Calculated properties

According to DFT (PBE), BaCaSn2O6 (P4/mmm) has an atomic volume of 14 A^3/atom. At the DFT-LDA level, alpha-Zr (P63/mmc) (biaxial ε_∥ = -1.2%, (0001) plane) shows an atomic volume of 22 A^3/atom. Experiment gives unstrained Zr (P63/mmc) a volume of 23.28 Å³/atom (diffraction). At the DFT (PBE) level, WCrO6 (P4/mmm) (biaxial ε_∥ = -3%, (001) plane) shows an atomic volume of 12 A^3/atom. At the PET-OMat-S (machine-learned potential) level, ordered Hg0.5Zn0.5Te (P-4m2) shows an atomic volume of 33 A^3/atom.